Computed values

## hexagonal yttrium manganite (P63cm, hexagonal)
revTPSS results
formation energy: -2.71 eV per atom

## L12 YPt3
GGA-PBEsol results
formation energy: -0.99 eV per atom
measured: formation enthalpy = -348 kJ/mol, or -0.901 eV per atom (give or take 0.021, by direct synthesis calorimetry)

## β-manganese monoboride, on the r2SCAN structure
RPA results
remark: from α-Mn
formation energy: -0.44 eV per atom
measured: formation enthalpy = -75.3 kJ/mol (298 K)

## tetragonal CsAuBr3 perovskite (I4/mmm, tetragonal)
B3LYP results
formation energy: -1.04 eV per atom

## lanthanum tetraboride (LaB4) (P4/mbm, tetragonal)
revPBE results
formation energy: -0.56 eV per atom

## europium diselenide (EuSe2) (I4/mcm, tetragonal)
LAK results
formation energy: -1.46 eV per atom

## Pb2NbO2(SeO3)2Cl (P21, monoclinic)
vdW-DF3-opt2 results
formation energy: -1.57 eV per atom

## lanthanum zirconate pyrochlore
optB88-vdW results
formation energy: -3.81 eV per atom
measured: formation enthalpy = -4102 kJ/mol (powder, 298 K, high-temperature oxide melt drop solution calorimetry)

## neodymium aluminum germanide NdAlGe (I41md, tetragonal)
vdW-DF2 results
formation energy: -0.59 eV per atom

## LaIn3 (Pm-3m)
GGA-PBE results
formation energy: -0.49 eV per atom
measured: formation enthalpy = -49.94 kcal/mol (AuCu3 type, 298 K, DTA)

## mercuric fluoride (HgF2) (Fm-3m, cubic)
HSEsol results
formation energy: -1.50 eV per atom
measured: formation enthalpy = -100 kcal/mol (298 K)

## KH3Se2O6 (Pbcn)
GGA-PBE results
formation energy: -1.05 eV per atom
measured: formation enthalpy = -1.1479 eV/atom (polycrystal, 298.15 K, solution calorimetry)

## skutterudite EuOs4Sb12
RPBE results
formation energy: -0.12 eV per atom

## Pb2V2O5(SeO3)2 (P-1, triclinic)
rev-vdW-DF2 results
formation energy: -1.68 eV per atom

## cubic Laves phase LaRu2
PET-OMat (a learned potential that was trained on PBE), at its own relaxed structure and not DFT's results
formation energy: -0.09 eV per atom

## 211 MAX phase Nb2AlC
revTPSS results
formation energy: -0.59 eV per atom

## Pb4(BO3)2(SO4) (P21/c)
PBE0 results
formation energy: -1.70 eV per atom

## Ti3O5(OH)2 (C2/m)
revPBE results
formation energy: -2.35 eV per atom

## Heusler Ni2NbGa (Fm-3m, cubic)
RPBE results
formation energy: -0.33 eV per atom

## Sr2Bi2O5 (Pnma)
r²SCAN results
formation energy: -2.13 eV per atom

## L21 Cu2NiSn
r²SCAN+D3 results
formation energy: 0.06 eV per atom
measured: Cu2NiSn (alloy, Fm-3m): formation enthalpy = -56.39 kJ/mol (298 K, tin solution drop calorimetry)

## cubic lithium iodide
LDA results
formation energy: -1.25 eV per atom
measured: formation enthalpy = -64.6 kcal/mol (NaCl type, 298 K)

## Ca3WO6 (P21/c)
r²SCAN+D4 results
formation energy: -3.09 eV per atom
measured: formation enthalpy = -2930.5 kJ/mol (298 K)

## niobium iron antimonide (NbFeSb) (F-43m, cubic)
r²SCANh results
formation energy: -0.14 eV per atom

## ordoñezite (zinc antimonate)
optB88-vdW results
formation energy: -1.55 eV per atom

## Nb2SnC MAX phase (P63/mmc)
B3LYP results
formation energy: -0.40 eV per atom

## defect stannite HgIn2Te4
BLYP results
formation energy: -0.31 eV per atom

## BIBO (bismuth triborate)
RPBE results
remark: it relaxed far from the starting structure
formation energy: -2.02 eV per atom

## potassium hexaboride (KB6) (Pm-3m, cubic)
revPBE results
formation energy: -0.03 eV per atom

## orthorhombic dinickel silicide
BLYP results
remark: it relaxed far from the starting structure
formation energy: -0.36 eV per atom
measured: formation enthalpy = -132 kJ/mol

## CsCl-type PdAl
BEEF-vdW results
formation energy: -0.83 eV per atom
measured: PdAl (phase not stated): formation enthalpy = -39 kcal/mol (298 K)

## Cu3Au-type PdAu3
r²SCAN, corrected for spin-orbit coupling results
formation energy: -0.09 eV per atom
measured: PdAu3 (alloy, Fm-3m): formation enthalpy = -32 kJ/mol (298 K, direct reaction calorimetry)